DFT results

Calculations on ordered Sr0.75Ca0.25Se2 in P2 with HSE06 hybrid DFT yield a volume of 28.6 Å3/atom.

Calculations on ordered PbSe0.5Te0.5 in Pmc21 with PET-OMat-S (machine-learned potential) yield a volume of 40.0 Å3/atom.

With PET-OMAD-S (machine-learned potential), we obtain for Rb2PdSe2 in Immm a volume of 28.6 Å3/atom.

Calculations on ordered Ba0.5Sr0.5Mg in P4/mmm with MACE-MPA-0 (machine-learned potential) (remark: without LO-TO splitting) yield a top zone-centre optical mode of 156 cm-1.

Calculations on K2CoF2Br2 in C2/m (+1% (001) biaxial strain) with r2SCAN meta-GGA yield a largest atomic spin magnetic moment of 2.560 Bohr magnetons, a strain-induced change in total energy of 0.688 meV atom⁻¹ and an average of the two in-plane principal stresses (tension taken as positive) of 0.482 GPa.

Calculations on Cu2Se in P43212 with r2SCAN50 yield a calculated minimum direct band gap of 3.849 eV. Measurements on Cu2Se (fluorite, Fm-3m) find a band gap of 1.2 eV (300 K, direct, uncertain).

Calculations on tetragonal BaO2 in I4/mmm (-1.5% biaxial strain in the (110) plane) with r2SCAN meta-GGA yield a volume of 16.2 Å3/atom. Experimentally, unstrained BaO2 (I4/mmm) has a volume of 16.33 Å³/atom (diffraction).

Calculations on In2ZrF6 in P-3m1 with DFT-LDA yield a volume of 15.8 Å3/atom.

Calculations on Mg5STe4 in Imm2 with r2SCAN meta-GGA yield an ε(0) of 7.3.

Calculations on PdNiSi4 in R-3m with DFT (PBEsol) yield an intrinsic resistivity at 300 K of 20.0 uOhm cm.

Calculations on NiAs-type SnCu ([0001], [11-20] shear strain component = +4.5%) with PET-OMAD-S (machine-learned potential) yield a lowest optical-branch frequency at the BZ center (negative for an imaginary mode) of 105.4 cm-1.

With MACE-MPA-0 (machine-learned potential), we obtain for A15 Fe (+1.2% (001) biaxial strain) a lowest optical-branch frequency at the BZ center (negative for an imaginary mode) of 125.2 cm-1.

With r2SCAN meta-GGA, we obtain for Ta3Nb3Mo2WMn3 in Imm2 a mean nearest-neighbour (NN) distance of tungsten for a coordination number of 8 of 2.726 Å.

With PET-OMAD-S (machine-learned potential), we obtain for Be2SnPbP4 in I-4 (remark: without LO-TO splitting) a top zone-centre optical mode of 602 cm-1.

Calculations on Sc2S2Se in Immm with RPA@r2SCAN yield a formation enthalpy of -2.13 eV per atom.

With PET-OMat-S (machine-learned potential), we obtain for Mn2InGe in I4mm a formation enthalpy of 0.05 eV per atom.

Calculations on Cu2GaAsSe4 in I-42m with PET-OMat-S (machine-learned potential) (remark: doubtful: the cell is unstable against strain in DFT) yield a bulk modulus of 58 GPa.

Calculations on HfSSe in P3m1 (-2.4% biaxial strain in the (0001) plane) with rev-vdW-DF2 yield a volume of 22.3 Å3/atom.

With PBEsol+DMFT, we obtain for SrPbCu2O2Se2 in P3m1 a largest persistent d-electron local moment in the paramagnet of 0.064 Bohr magnetons, a largest instantaneous d-shell magnetic moment of 0.599 Bohr magnetons and a QP mass enhancement of 1.059.

Calculations on Pd4Se in P-421c with PET-OMAD-S (machine-learned potential) yield a lowest optical-branch frequency at the BZ center (negative for an imaginary mode) of 59.29 cm-1.

Calculations on KAgPbF6 in P312 with r2SCAN meta-GGA yield a me* of 0.93 m_0.

Calculations on MgCdSTe in P3m1 ([0001] axis strained uniaxially by +1%) with r2SCAN meta-GGA yield a strain-induced change in total energy of 0.535 meV atom⁻¹ and a σ_uniaxial (tensile > 0) of 0.594 GPa.

Calculations on ordered Mg0.5Hg0.5Te in P-4m2 with Hartree-Fock+SOC yield an E_mix (ref. HgTe and MgTe, both F-43m) of 2.622 meV atom⁻¹.

Calculations on Hf3Ru2Co in P4/mmm with DFT (PBEsol) yield an elastic tensor component C33 of 342.7 GPa, an elastic tensor component C44 of 71.35 GPa, a Hill-averaged Poisson ratio of 0.310, a longitudinal sound velocity vl (polycrystalline) of 4.798 km s⁻¹, a S-wave velocity of the polycrystalline material of 2.515 km s⁻¹ and an elastic-constant Debye temperature TD of 332.1 K.

With r2SCAN meta-GGA, we obtain for Sc6CoNi3Zn2 in I4mm a lowest optical-branch frequency at the BZ center (negative for an imaginary mode) of 83.19 cm-1.

With r2SCAN meta-GGA, we obtain for Y2Sc2InN5 in Immm a volume of 13.0 Å3/atom.

Calculations on Pb8SSe6Te in Cmmm with r2SCAN meta-GGA (remark: doubtful) yield an orientationally averaged effective hole mass (harmonic average) of 0.138 m_0.

With DFT-LDA, we obtain for BaZnAl3 in I-4m2 a formation enthalpy of -0.27 eV per atom.

Calculations on LiThNS in R-3m with optPBE-vdW yield a me* of 0.69 m_0.

With PBEsol+D3(BJ)-ATM, we obtain for Rb2Mg2H4ClF in I4/mmm a bulk modulus of 43 GPa.

With LAK, we obtain for Ba2InPO6 in Fm-3m (keeping the Ba2InSbO6 lattice) a calculated electronic band gap of 0.00 eV.

Calculations on Pd5Si in R32 with HSE06 hybrid DFT yield a volume of 14.4 Å3/atom.